First-principles data

Ga₄HoY (#216), superlattice, 1/1 stacking by MACE-MPA-0 (machine-learned potential) -> volume 19.5 Å³ per atom
PtCu3 (Pm-3m) by DFT-r2SCAN -> volume 12.5 Å³ per atom
NiTa₂ZrSi₄ (#6) by DFT-PBEsol -> volume 15.3 Å³ per atom
SnPb₃SeSTe₂ (#6), superlattice, 2/2 stacking by DFT-r2SCAN -> volume 31.1 Å³ per atom
PdIr₂CoSi₂Ge₂ (#1), superlattice, 2/2 stacking by SevenNet-l3i5 (machine-learned potential) -> volume 14.8 Å³ per atom
AuCsTe (#63) by DFT-HSE06 -> volume 44.8 Å³ per atom [experiment: AuCsTe (Pmma): volume = 39.55 Å³/atom (diffraction)]
IrCoLiSi (#156), superlattice, 3/3 stacking by SevenNet-0 (machine-learned potential) -> volume 11.6 Å³ per atom
Ni₃RuTaTi (#160) by DFT-HSE06 -> volume 13.1 Å³ per atom
Mg₂BaSb₂ (#139) by DFT-PBEsol -> volume 29.8 Å³ per atom [experiment: Mg2BaSb2 (P-3m1): volume = 31.92 Å³/atom (diffraction)]
LaAuAlGa2 (Imm2) by DFT-PBEsol -> volume 20.1 Å³ per atom
Hg₃S₂Se (#9) by Stillinger-Weber (force field) -> volume 26.1 Å³ per atom
δ-Al₃Pd₂ by DFT-PBEsol -> volume 15.8 Å³ per atom
MnCrO₄ (#63) by DFT-r2SCAN (remark: not the ground state) -> volume 12.2 Å³ per atom [experiment: volume = 12.84 Å³/atom (298 K, diffraction)]
CaPdAlGe (R3m) by DFT-PBEsol -> volume 20.4 Å³ per atom
TaTiCo2 (Pmmm), 3 + 3 superlattice by MACE-MPA-0 (machine-learned potential) -> volume 13.8 Å³ per atom
2H-gallium(III) antimonide by DFT-r2SCAN -> volume 28.8 Å³ per atom